Calculated properties

Formula; Space group; Case; Functional; Remark; Result; experiment
TaNb3N4O4; P1; -; HSE06; -; calculated VBM–CBM gap 2.82 eV; -
CdB2SiO6; R-3; on the lattice of CdB2GeO6; B1WC; -; calculated min. direct gap 5.510 eV; -
HfTiV2Ge2; I4mm; -; PET-OMat-S (machine-learned potential); -; atomic volume 16.0 Å³ per atom; -
YAuNi; Imma; -; PBEsol; -; B0 131 GPa; -
KNaTl2Br4; P2/m; -; PBEsol; -; "harmonic mean of the directional hole effective masses 0.825 m0; Hill shear modulus 8.15 GPa; Young's modulus (Voigt–Reuss–Hill average) 21.40 GPa; isotropic Poisson ratio (VRH) 0.313; polycrystalline longitudinal sound velocity 2.456 km s⁻¹"; -
NaLiZnO2; P3m1; -; r²SCAN; -; "lattice parameter a 3.273 angstrom; unit-cell edge length c 5.767 angstrom; ρ 3.951 g/cc; mean NN distance 2.042 angstrom"; -
AlNbO4; I-4m2; +1% biaxial strain in the (001) plane; PBEsol; -; "frequency of the lowest Γ-point optical mode (negative values denote imaginary frequencies) 155.7 cm⁻¹; Tr(κL)/3 at room temperature 13.93 W/(m·K); in-plane (⊥ c) lattice thermal conductivity at room temperature 16.62 W/(m·K); lattice thermal conductivity in the c direction at room temperature 8.564 W/(m·K); directionally averaged lattice thermal conductivity at room temperature without isotope scattering 13.94 W/(m·K)"; unstrained AlNbO4 (C2/m): thermal conductivity = 2 W/(m K) (polycrystal, 90.6% dense, 298 K, laser flash with DSC heat capacity)
beta-GaN; -; -; r²SCAN; -; "Tr(κL)/3 at room temperature 222.4 W/(m·K); directionally averaged lattice thermal conductivity at room temperature without isotope scattering 320.7 W/(m·K)"; GaN (P63mc): thermal conductivity = 220 W/(m K)
KRbAgRhF6; F-43m; -; PBEsol; -; "average high-frequency dielectric constant 3.608; n_avg (long-wavelength limit, mean over directions) 1.900; double refraction (ne − no) 0.000"; -
Cs2La2SSe3; P3m1; +1.5% biaxial strain in the (0001) plane; r2SCAN+D3(BJ); -; "strain energy per atom 3.474 meV/atom; average in-plane normal stress (+ tensile, − compressive) 1.049 GPa"; -
BaSrFe2C6; Fm-3m; -; WC; -; net magnetic moment μ 0.47 μ_B/atom; -
ScNbMoGa; P4mm; -; PET-OMat-S (machine-learned potential); -; formation energy from the elements -0.25 eV/atom; -
Na3IF2; P-3m1; -; SOGGA11; -; calculated VBM–CBM gap 2.78 eV; -
LiK2Rb2F5; C2/m; -; rMS-RPBEl; doubtful: it includes the strain energy of another functional's geometry; formation energy from the elements -2.47 eV/atom; -
Zr3S5Te; P3m1; at 6 GPa; rVV10; without LO-TO splitting; top zone-centre optical mode 353 cm⁻¹; -
MgTlSbCl6; P312; -; HSE06; -; calculated min. direct gap 4.022 eV; -
Sc4In3N7; R-3m; -; PET-OMat-S (machine-learned potential); -; atomic volume 12.2 Å³ per atom; -
Lu2C3N6; C2/m; -; PBEsol; doubtful; harmonic mean of the directional hole effective masses 1.335 m0; -
In4BiSb3; I4mm; -; HSE06+D3(BJ); without LO-TO splitting; top zone-centre optical mode 159 cm⁻¹; -
SrCaAu2Sn2; P-3m1; -; LDA; doubtful: it includes the strain energy of another functional's geometry; formation energy from the elements -0.77 eV/atom; -
CaZrPt2Al; I-4m2; -; PBEsol; -; c-axis resistivity–mean free path product 20.73 10⁻¹⁶ Ω m²; -
Cd2HgZn2S5; R3m; -; PET-OMAD-S+D3(BJ) (machine-learned potential); -; atomic volume 21.9 Å³ per atom; -
TiAl5; C2/m; -; MACE-MPA-0 (machine-learned potential); -; formation energy from the elements -0.18 eV/atom; -
TaCo2Al; Fm-3m; -; BLYP; -; atomic volume 13.7 Å³ per atom; -
Na2In2S3Te; C2; -; PBEsol; -; "harmonic mean of the directional hole effective masses 0.560 m0; Hill shear modulus 7.84 GPa; Young's modulus (Voigt–Reuss–Hill average) 21.29 GPa; isotropic Poisson ratio (VRH) 0.357; polycrystalline longitudinal sound velocity 3.111 km s⁻¹"; -
S; P3_221; -0.75% uniaxial strain along [0001]; TASK; -; calculated min. direct gap 3.284 eV; -
YLu2ScO6; P1; -; PBEsol; -; B0 161 GPa; -
BaCa2Ta2O8; R3m; -; PBEsol; doubtful: the cell and its end members may not have kept one structure; alloy formation enthalpy from the R-3m parent compounds Ba3Ta2O8 and Ca3Ta2O8 58.80 meV/atom; -
Y2ZrN3; P-3m1; -; PET-OMAD-S (machine-learned potential); -; atomic volume 13.3 Å³ per atom; -
MgLa2GeO6; R-3; +3% uniaxial strain along [11-20]; r²SCAN; -; "strain energy per atom 7.901 meV/atom; tension-positive uniaxial stress 7.215 GPa"; -
Pd9MgZn2; P-3m1; -; r2SCAN+SOC; -; atomic volume 14.7 Å³ per atom; -
MgPbHg2S4; I-42m; -; LDA; -; harmonic mean of the directional hole effective masses 0.768 m0; -